TcCl3 [R-3m]
functional: r2SCAN+D3(BJ)
remark: doubtful: the cells may be in different spin or electronic states, so their differences needn't come from the stated change
calculated widest band gap in the vicinity of the Fermi level: 0.783 eV
calculated E_LUMO − E_HOMO: 0.783 eV

CoUO4 [Imma]
functional: HISS
calculated widest band gap in the vicinity of the Fermi level: 3.134 eV
calculated E_LUMO − E_HOMO: 3.134 eV
max. atomic spin moment ms: 2.538 μ_B

CrNa2F4 [P2_1/c], O-for-F substitution (3-fold site), 1 in 16
functional: DD-r2SCANH
calculated widest band gap in the vicinity of the Fermi level: 6.686 eV
calculated E_LUMO − E_HOMO: 6.686 eV
net spin magnetic moment per cell: 15 μ_B
max. atomic spin moment ms: 3.367 μ_B

TiSn2O4 [P4_2/mbc]
functional: DD-RSH-CAM
calculated widest band gap in the vicinity of the Fermi level: 2.373 eV
calculated E_LUMO − E_HOMO: 2.373 eV
expt.: optical gap = 1.5 eV (roughly, the onset of the photovoltage, at an unstated temperature, by surface photovoltage spectroscopy, on a powder)

rhombohedral MoS2, As-for-S substitution (site 1 of 2), 12.5% As
functional: vdW-DF3-opt1
calculated widest band gap in the vicinity of the Fermi level: 0.472 eV
calculated E_LUMO − E_HOMO: 0.000 eV

W2Se3Te [P3m1], Sb-for-Te substitution (site 2 of 2), 16.7% Sb
functional: rev-vdW-DF2
calculated widest band gap in the vicinity of the Fermi level: 0.824 eV
calculated E_LUMO − E_HOMO: 0.000 eV

CaSr3O4 [Pm-3m], H-for-O substitution (next to 2 Ca and 4 Sr), 1 in 16
functional: mBEEF
calculated widest band gap in the vicinity of the Fermi level: 4.006 eV
calculated E_LUMO − E_HOMO: 0.000 eV

BN [F-43m]
functional: BLYP
calculated widest band gap in the vicinity of the Fermi level: 4.851 eV
calculated E_LUMO − E_HOMO: 4.851 eV
expt.: band gap = 6.0 eV (cubic, uncertainty 0.5 eV, X-ray emission spectra)